First-principles data

ScInTe2 in R-3m | r²SCAN+rVV10 | volume: 30 Å^3/atom
InTaS$_2$ in P-6m2 | r²SCAN+rVV10 | volume: 21 Å^3/atom
Pr$_5$Si$_4$ in P4$_1$2$_1$2, spin-restricted | r2SCAN | volume: 27 Å^3/atom [observed: Pr5Si4 (P41212): volume = 25.97 Å³/atom (diffraction)]
Ga$_4$GeSb$_2$Te in I-42m | r2SCAN | volume: 28 Å^3/atom